DFT results

SnRu2Sc (space group P4/mmm) / r²SCAN / average Bader volume of Sc 9.9 Å3 / average Bader volume of Ru 19.9 Å3 / average Bader volume of Sn 15.7 Å3
RhCrTi2 (space group P4/mmm) / r²SCAN / saturation magnetisation μ_0M_s 0.17 T / degree of spin polarisation at the Fermi energy -59 %
Rh12Mg2P7 (space group P-6) / r²SCAN / partial DOS of Rh 4d states at E_F per eV and Rh atom 0.51 / partial DOS of P 3p states at E_F per eV and P atom 0.19
magnesium selenate (MgSeO4) (space group Pnma) / r²SCAN / r2SCAN band gap before spin-orbit correction 4.31 eV
Rh2MnCa2 (space group C2/c) / r²SCAN / calculated bandgap 0.0 eV
TiMoGaC (space group P63mc) / r²SCAN / Ga 4p orbital occupancy per atom 2.2 / E_F-referenced center of mass of the occupied Ga 4p partial DOS -3.20 eV / C 2p orbital occupancy per atom 3.2 / E_F-referenced center of mass of the occupied C 2p partial DOS -4.72 eV
Sc2YGeC (space group P4/mmm) / r²SCAN / L* 72 / CIELAB a* 0.00 / b* coordinate in CIELAB colour space 2 / C* 2
Zn3Ta2Hf4C3 (space group C2/c) / r²SCAN / C 2p orbital occupancy per atom 3.3 / E_F-referenced center of mass of the occupied C 2p partial DOS -4.07 eV
CuInTe2 (space group Pmn21) / r2SCAN+rVV10 / elastic modulus c44 27.6 GPa / elastic modulus c55 27.1 GPa / elastic modulus c66 12.2 GPa
Ni14TiMg (space group P4/mmm) / r²SCAN / saturation magnetisation μ_0M_s 0.52 T / degree of spin polarisation at the Fermi energy -75 %
Al3Pd2La (space group P6/mmm) / r²SCAN / mean ε2 over 800–2500 nm (interband only, no Drude term) 15
La2YRh4Ge3 (space group P-4m2) / r²SCAN / La 5d orbital occupancy per atom 2.0 / E_F-referenced center of mass of the occupied La 5d partial DOS -2.49 eV / La 4f orbital occupancy per atom 0.2 / E_F-referenced center of mass of the occupied La 4f partial DOS -1.89 eV / Y 4d orbital occupancy per atom 2.1 / E_F-referenced center of mass of the occupied Y 4d partial DOS -2.51 eV
tantalum dioxyfluoride (TaO2F) (space group Cc) / r²SCAN / atomization energy per atom with SOC 6.76 eV per atom
C7H5NO5 (space group P-1) / r2SCAN+rVV10 / volume per atom 9 A^3/atom; vs observed: volume 9.91 Å³/atom (120 K, diffraction)
tinaksite (K2NaCa2TiSi7O20H) / r²SCAN / incompressibility 67 GPa
Cr3Ag2SbS8 (space group R-3m) / HSE / calculated bandgap 0.4 eV